We ran PBE on Bi2ScTiO6 (I4/m) and found that its DOS(EF) is 0.339 states/eV per atom. We ran LDA on Ba2Ge2Se3Te3 (No. 8) and found that its ⟨d⟩ from the Ba site to its 6 NNs is 3.304 Å. We ran PET-MAD-S 1.6 (machine-learned potential) on gallium aluminum antimonide (Ga3AlSb4) (No. 160) and found that its atomic volume is 29 Å^3/atom. We ran PBE on rock-salt NbC (Fm-3m) (+2.4% biaxial strain in the (001) plane) and found that its lowest Γ-point phonon frequency excluding acoustic modes (imaginary reported as negative) is 444.2 cm^-1. We ran PBE on vanadium manganese nitride (VMn3N) (No. 221) and found that its atomic volume is 10 Å^3/atom. When MoTa2VO8 (Cm) (-0.5% biaxial strain in the (001) plane) is calculated with revPBE, the DOS within ~0.4 eV of EF is 0.283 states/eV per atom, the spin polarization near the Fermi level is 3.01 % and the largest local magnetic moment (spin contribution) is 1.998 Bohr magnetons. We ran PBE on calcium titanium tin oxide (Ca2TiSnO6) (No. 25) and found that its formation energy from the elements is -2.6 eV atom⁻¹. We ran PBEsol on Zn2HgS2Te (No. 156) and found that its lowest Γ-point phonon frequency excluding acoustic modes (imaginary reported as negative) is 14.56 cm^-1. We ran PBE on CsCl-type LiPd and found that its atomic volume is 13 Å^3/atom. As measured, it has a volume of 13.19 Å³/atom (diffraction). When PbSi5N8 (No. 6) is calculated with MACE-MPA-0 (machine-learned potential), the formation energy from the elements is -0.7 eV atom⁻¹. When SiHfCN (P4/mmm) is calculated with PBE, the formation energy from the elements is -0.4 eV atom⁻¹. We ran LDA on B1 PbTe (+2.4% biaxial strain in (111), no Poisson relaxation) (remark: doubtful) and found that its direction-averaged optical dielectric constant is 30.44 and its zero-frequency electronic refractive index (directional average) is 5.518. In experiments on unstrained PbTe (Fm-3m), the electronic permittivity is 31.8 and the refractive index is 5.48 (at 18520 nm). We ran r2SCAN on Zr2Fe (I4/mcm) (+2.25% shear strain between [001] and [110]) and found that its DOS within ~0.2 eV of EF is 0.869 states/eV per atom, its strain energy is 0.790 meV/atom and its σ_shear is 0.588 GPa. We ran PBE on rock-salt SnS (under biaxial strain of +1% in the (001) plane) and found that its atomic volume is 25 Å^3/atom. Measurements on unstrained SnS (Fm-3m) find a volume of 24.39 Å³/atom (diffraction). When BaMg2Al2 (Cm) is calculated with PBEsol, the atomic volume is 27 Å^3/atom. We ran PBE on Co2PtRh intermetallic (No. 65) and found that its mass density is 13.15 g/cm3, its mean distance to the closest neighbouring atom is 2.635 Å, its lattice parameter a is 5.361 Å, its unit-cell parameter b is 7.330 Å, its lattice parameter c is 2.673 Å and its ⟨d⟩ from the Rh site to its 12 NNs is 2.649 Å. When vanadium manganese cobalt arsenide (V2MnCoAs2) (No. 160) (under biaxial strain of -3% in the (11-20) plane) is calculated with PET-OMat-S (machine-learned potential), the atomic volume is 14 Å^3/atom. We ran PBE on tin zinc selenide (Sn2ZnSe3) (No. 164) and found that its formation energy from the elements is -0.4 eV atom⁻¹. We ran WC on ZnPbPAs (No. 160) (remark: doubtful: it includes the strain energy of another functional's geometry) and found that its formation energy from the elements is 0.1 eV atom⁻¹. We ran PBEsol+D3 on indium phosphide (InP) and found that its atomic volume is 25 Å^3/atom. In experiments on it, the volume is 25.41 Å³/atom (diffraction). We ran PBE on Co2Ni2GeSi3 (No. 6) and found that its DOS within ~0.2 eV of EF is 0.366 states/eV per atom. When YMn3Ta3Ge6 (P6mm) is calculated with AM05, the net magnetic moment μ is 0.5 Bohr magnetons per atom. We ran GW (G0W0 from PBE) on MoSSe (No. 187) (+0.5% [0001] uniaxial strain) and found that its calculated E_gap is 1.1 eV. As measured, MoSSe (Janus 1H monolayer, P3m1) has an optical gap of 1.75 eV (monolayer, 77 K, photoluminescence). When MnFe3 intermetallic (No. 12) is calculated with MEAM (force field), the atomic volume is 12 Å^3/atom. When SnC (P3m1) is calculated with PBEsol, the DOS within ~0.2 eV of EF is 0.104 states/eV per atom. When Nd2Co3B2C4 (No. 65) is calculated with PBE (remark: 4f levels left out), the calculated k-mesh bandgap (can be wider than the actual bandgap, values under 0.1 eV given as 0) is 0.00 eV. We ran PBE on a two-dimensional crystal of Zr2SSe2Te and found that its WF is 5.1 eV. When zirconium tungsten boride (ZrWB4) (No. 187) is calculated with PET-OMat-S (machine-learned potential), the c44 is 187.6 GPa. When MnPtS2 (C2/m) is calculated with PBE, the formation energy from the elements is -0.4 eV atom⁻¹. We ran PBEsol on H12CrAs4Cl2I (No. 12) and found that its net magnetic moment μ is 0.1 Bohr magnetons per atom. We ran PET-MAD-S 1.6 (machine-learned potential) on Nb4CN3 (Pmm2) (+1.12% shear strain between [100] and [001]) and found that its strain energy is 0.738 meV/atom and its σ_shear is 1.893 GPa. When In6NAs5 (No. 156) is calculated with SCAN (remark: doubtful: it includes the strain energy of another functional's geometry), the formation energy from the elements is -0.2 eV atom⁻¹.